Computed values

At the PET-OMat-S+D3(BJ) (machine-learned potential) level, Al$_3$Ga$_3$WO$_{12}$ in R3, #146 (under an applied pressure of 9 GPa) shows an average volume per atom of 9.3 Å³ per atom. At the CHGNet 0.3.0+D3(BJ) (machine-learned potential) level, Ag3Cu5O4 in Cm (+3% biaxial strain in the (001) plane) shows an average volume per atom of 14.2 Å³ per atom. At the DFT (PBEsol) level, TiHf$_2$C$_2$N in I4mm, #107 (-3% uniaxial strain parallel to [110]) shows an average volume per atom of 11.0 Å³ per atom. According to SevenNet-0 (machine-learned potential), MgZnSSe in P3m1 has an average volume per atom of 23.4 Å³ per atom. According to SevenNet-l3i5 (machine-learned potential), PbVO2Se in P4/mmm has an average volume per atom of 16.2 Å³ per atom. According to PET-OMat-S (machine-learned potential), IrGe in Pnma (-0.5% biaxial strain in the (001) plane) has an average volume per atom of 15.9 Å³ per atom. Experimentally, unstrained IrGe (Pnma) has a volume of 15.37 Å³/atom (diffraction). According to r2SCAN+rVV10, Re2SSeTe2 in P3m1 has an average volume per atom of 21.8 Å³ per atom. At the PBE+D3(BJ) level, NbMo$_3$Te$_8$ in Pm, #6 shows an average volume per atom of 24.4 Å³ per atom. At the PET-OMAD-S (machine-learned potential) level, ordered CdS$_{0.8}$Se$_{0.2}$ in Cm, #8 shows an average volume per atom of 25.4 Å³ per atom. At the SevenNet-l3i5 (machine-learned potential) level, MnNi$_3$ in P4/mmm, #123 (remark: doubtful: it relaxed to a cell whose proportions differ from the given one's by over 8%) shows an average volume per atom of 10.7 Å³ per atom. Experiment gives MnNi3 (Pm-3m) a volume of 11.60 Å³/atom (diffraction). According to DFT (PBE), HfSe2 in P21/c (-1% biaxial strain in the (100) plane) has an average volume per atom of 23.4 Å³ per atom. At the DFT (r2SCAN) level, Au9In2Sn in P-3m1 shows an average volume per atom of 18.6 Å³ per atom. According to DFT (PBEsol), Mn2AlP3 in P-6m2 (at 9 GPa) has an average volume per atom of 12.6 Å³ per atom. According to PBE+D3(BJ), InBNSb in R3m, #160 has an average volume per atom of 17.5 Å³ per atom. At the DFT (PBEsol) level, fcc copper (under an applied pressure of 16 GPa) shows an average volume per atom of 10.5 Å³ per atom. In experiments on Cu (Fm-3m) at ambient pressure, the volume is 11.79 Å³/atom (293 K, diffraction). At the DFT (PBEsol) level, ScAgSTe in Pmm2 shows an average volume per atom of 22.2 Å³ per atom. According to DFT (PBEsol), LaCo$_2$C$_2$ in I4/mmm, #139 has an average volume per atom of 11.9 Å³ per atom. At the optB88-vdW level, SnGeSi$_2$O$_8$ in Imm2, #44 (+0.5% uniaxial strain parallel to [010]) shows an average volume per atom of 9.7 Å³ per atom. At the SevenNet-l3i5 (machine-learned potential) level, Cu$_3$S$_2$Se in P-6m2, #187 (+2.4% uniaxial strain parallel to [0001]) shows an average volume per atom of 18.4 Å³ per atom. At the PET-OMat-S (machine-learned potential) level, InPb in R-3m shows an average volume per atom of 30.0 Å³ per atom. According to DFT (PBEsol), NiAs-type molybdenum mononitride ((0001) plane strained biaxially by +1%) has an average volume per atom of 9.9 Å³ per atom. Experimentally, unstrained MoN (P63mc) has a volume of 10.01 Å³/atom (diffraction). At the MACE-MPA-0 (machine-learned potential) level, Mo$_2$Ru$_2$CN$_3$ in P3m1, #156 shows an average volume per atom of 10.0 Å³ per atom. At the DFT (LDA) level, HfWSi$_2$ in Pmmm, #47 (under an applied pressure of 3 GPa) shows an average volume per atom of 14.9 Å³ per atom. At the DFT (PBE) level, cesium peroxide in Immm, #71 shows an average volume per atom of 27.6 Å³ per atom. Measurements on it find a volume of 26.11 Å³/atom (diffraction). At the DFT (PBEsol) level, TiTaN$_2$ in P3m1, #156 ((0001) plane strained biaxially by +2.4%) shows an average volume per atom of 12.6 Å³ per atom. According to PET-OMAD-S (machine-learned potential), TaNbCN in Cm, #8 (under an applied pressure of 4.5 GPa) has an average volume per atom of 10.8 Å³ per atom. At the DFT (r2SCAN) level, V$_2$WCrN$_2$ in P4mm, #99 shows an average volume per atom of 10.3 Å³ per atom. According to DFT (PBEsol), Ba$_3$Al$_2$ZrO$_8$ in Cm, #8 has an average volume per atom of 13.2 Å³ per atom. According to PET-OMat-S (machine-learned potential), Ni$_2$Al$_5$ in R-3m, #166 ((0001) plane strained biaxially by -0.8%) has an average volume per atom of 14.0 Å³ per atom. At the PET-OMat-S (machine-learned potential) level, Ta3WMo2 in Amm2 (-2.25% uniaxial strain along [010]) shows an average volume per atom of 16.9 Å³ per atom. At the SevenNet-l3i5 (machine-learned potential) level, SnHf$_3$O$_8$ in P3m1, #156 shows an average volume per atom of 30.3 Å³ per atom. At the DFT (PBE) level, AgMgAuSn in F-43m, #216 (under an applied pressure of 1.5 GPa) shows an average volume per atom of 19.8 Å³ per atom.